DFT results

r2SCAN+D3(BJ)-ATM predicts that ordered In<sub>0.25</sub>Al<sub>0.75</sub>N [P3m1] has an ε(0) of 9. r2SCAN gives 4H-SiC [P63mc] (started as P63mc (form 1)) an ε(0) of 10. Measurements on it find a static permittivity of 9.7 (4H, 300 K). PBEsol predicts that SrPbTi2O6 [Pmm2] (+1.5% shear strain between [001] and [100]) has an ε(0) of 135. Measurements on unstrained SrPbTi2O6 (alloy, P4mm) find a static permittivity of 813 (298 K, dielectric measurement at 100 Hz). PBEsol predicts that Pb2HfTiO6 [P4mm] has an ε(0) of 151. PBEsol gives ordered Sc<sub>0.5</sub>In<sub>0.5</sub>N [R-3m] an ε(0) of 43. PBEsol predicts that LaCuOS [P4/nmm] (+2% biaxial strain in the (001) plane, other dimensions held) has an ε(0) of 26. LDA gives zinc-blende InP [F-43m] (remark: doubtful) an ε(0) of 15. In experiments on InP (F-43m), the static permittivity is 12.4 (cubic). PBEsol gives α-Li<sub>3</sub>N (remark: doubtful) an ε(0) of 11. Experimentally, it has a static permittivity of 10.5 (in the basal plane, infrared reflectivity). PBE gives InAl3P2As2 [Pm] (+2.4% biaxial strain in the (001) plane, other dimensions held) (remark: doubtful) an ε(0) of 13. PBE predicts that ordered Hf<sub>0.5</sub>Zr<sub>0.5</sub>O<sub>2</sub> [P-4m2] (remark: doubtful) has an ε(0) of 138. Measurements on Hf0.5Zr0.5O2 (alloy) find a static permittivity of 61 (10 nm film, 1 kHz, zero bias, oxygen-deficient (0.1 s ozone dose), mixed orthorhombic/tetragonal, small-signal capacitance). r2SCAN gives ordered Ga<sub>0.25</sub>Al<sub>0.75</sub>N [Pm] (+1% biaxial strain in the (010) plane) an ε(0) of 9. PBE+D3(BJ) predicts that 1T-HfS2 [P-3m1] (-0.5% biaxial strain in the (0001) plane) has an ε(0) of 30. As measured, unstrained HfS2 (P-3m1) has a static permittivity of 23.1 (in the basal plane, infrared reflectivity). PBE predicts that Mg2ZnO3 [Immm] (+2% biaxial strain in the (010) plane) has an ε(0) of 19. PBEsol predicts that InAl<sub>5</sub>N<sub>6</sub> [P3m1] (at 10 GPa) has an ε(0) of 9. PBEsol predicts that RbBr [P63/mmc] has an ε(0) of 4. In experiments on RbBr (Fm-3m), the static permittivity is 4.83 (300 K). PBE predicts that CdF<sub>2</sub> [P4<sub>2</sub>/mnm] has an ε(0) of 8. When CdF2 (cubic fluorite, Fm-3m) is measured, the static permittivity is 8 (radio-frequency impedance). PBEsol predicts that Mg<sub>3</sub>Al<sub>2</sub>N<sub>4</sub> [C2/c] (-1.5% biaxial strain in the (010) plane) has an ε(0) of 15. PBEsol gives Cs<sub>2</sub>LiBiBr<sub>6</sub> [Fm-3m] an ε(0) of 16. PBE gives ordered AlP<sub>0.25</sub>As<sub>0.75</sub> [Amm2] an ε(0) of 11. PBE gives HfSiO<sub>4</sub> [F-43m] (+2% biaxial strain in the (001) plane, other dimensions held) an ε(0) of 4. Experiment gives unstrained HfSiO4 (I41/amd) a static permittivity of 9.71 (powder, LCR meter at 1 MHz). PBEsol predicts that Zn3S2Se [Imm2] has an ε(0) of 9. PBEsol predicts that ordered ZnSe<sub>0.25</sub>Te<sub>0.75</sub> [Pm] (remark: doubtful) has an ε(0) of 11. PBEsol predicts that α-LiAlO2 [R-3m] has an ε(0) of 11. PBE predicts that ordered Al<sub>0.75</sub>In<sub>0.25</sub>As [P-43m] (-1% uniaxial strain along [110]) (remark: doubtful) has an ε(0) of 13.